When BaV₂F₆ (barium vanadium fluoride) (space group P6₃/mcm, hexagonal) is calculated with DFT (r2SCAN), the average volume per atom is 16.1 Å3/atom.
When CuZr₆N₃ (copper zirconium nitride) (space group P3̄1m, trigonal) is calculated with rev-vdW-DF2, the average volume per atom is 16.1 Å3/atom.
We ran DFT (r2SCAN) on L21 Pd₂MnIn and found that its average volume per atom is 16.2 Å3/atom.
We ran r²SCAN+rVV10 on double perovskite Cs₂TlAgBr₆ and found that its average volume per atom is 33.7 Å3/atom.
We ran DFT (r2SCAN) on clinopyroxene-type LiVO₃ and found that its average volume per atom is 11.6 Å3/atom.
When MgCl₂·H₂O (space group Pmn2₁, orthorhombic) is calculated with rev-vdW-DF2, the average volume per atom is 15.5 Å3/atom.
When Cs₃PtF (cesium platinum fluoride) (space group R3̄c, rhombohedral) is calculated with r²SCAN+rVV10, the average volume per atom is 34.2 Å3/atom.
We ran DFT (r2SCAN) on LaGdAu (space group Pnma) and found that its average volume per atom is 28.8 Å3/atom.
We ran DFT (r2SCAN) on Ni₃Pt₃GeSi₂ (space group P6̄2m, hexagonal) and found that its average volume per atom is 12.9 Å3/atom.
We ran DFT-PBE on K₄BaTe₃ (potassium barium telluride) (space group I4/mcm, tetragonal) and found that its average volume per atom is 41.1 Å3/atom.
When RbGeCl₃ (space group Pc, monoclinic) is calculated with r²SCAN+rVV10, the average volume per atom is 30.0 Å3/atom. Experiment gives RbGeCl3 (P21/m) a volume of 30.86 Å³/atom (diffraction).
When HgTlSi₅As₃ (space group P3m1, trigonal) is calculated with r²SCAN+rVV10, the average volume per atom is 23.9 Å3/atom.